DFT results

ordered Sn0.25Ge0.75 in R-3m, No. 166, +2% [11-20] uniaxial strain | HSE12 | atomic volume: 26.0 Å³ per atom
Ag3PS2Te2 in C2, No. 5 | HISS | theoretical band gap: 1.93 eV
Mn3PtAs in P-4m2, No. 115 | PBEsol | formation energy: 0.31 eV per atom
Cr5MoSi2 in P-4m2, No. 115 | MACE-MPA-0 (machine-learned potential) | bulk modulus K: 256 GPa
Tl2Pb2S3 in C2/m, No. 12 | r²SCAN+rVV10+SOC | theoretical direct gap Eg,dir: 0.739 eV
Sr2Ga2Al2Te5S3 in P1 | r²SCAN | average ε∞: 5.899 | n∞ (orientational average): 2.429
Zn3BiI3 in Pm | r²SCAN | atomic volume: 35.7 Å³ per atom
SrRuFeB2 in I-4m2, No. 119 | r²SCAN | net spin moment: 0.39 μ_B/atom
TiPtNiZn in I-4m2, -0.75% uniaxial strain along [100] | WC | Fermi-surface average of vF: 1.606 10⁵ m/s
LiAgRuH6 in P-6m2, No. 187 | r²SCAN | atomic volume: 10.3 Å³ per atom
Li2TlAsO4 in I-42m, No. 121 | HSE06 | atomic volume: 13.5 Å³ per atom
MoNi2Al in P4/mmm | PET-OMat-S (machine-learned potential) | Hill shear modulus: 76.99 GPa | VRH Young's modulus: 203.3 GPa | elastic stiffness constant C11: 285.4 GPa | elastic stiffness constant C12: 113.8 GPa | elastic stiffness constant C13: 169.9 GPa | elastic stiffness constant C33: 218.3 GPa
NbZr3C4 in Pmmm, No. 47 | PBEsol (remark: without LO-TO splitting) | highest-frequency Γ mode without LO–TO splitting: 654 cm-1
LaInS2 in R-3m, No. 166 | r²SCAN | atomic volume: 34.1 Å³ per atom
LiBSiO4 in I-4, No. 82 | r²SCAN | atomic volume: 9.4 Å³ per atom [lab value: volume 9.29 Å³/atom (diffraction)]
ordered SrSe0.25Te0.75 in Cmmm, No. 65 | PBEsol | harmonic mean of the directional hole effective masses: 0.363 m_e | Hill shear modulus: 23.28 GPa | VRH Young's modulus: 57.90 GPa | Poisson's ratio νH in the Hill approximation: 0.243 | longitudinal wave velocity of the polycrystalline aggregate: 3.752 km s⁻¹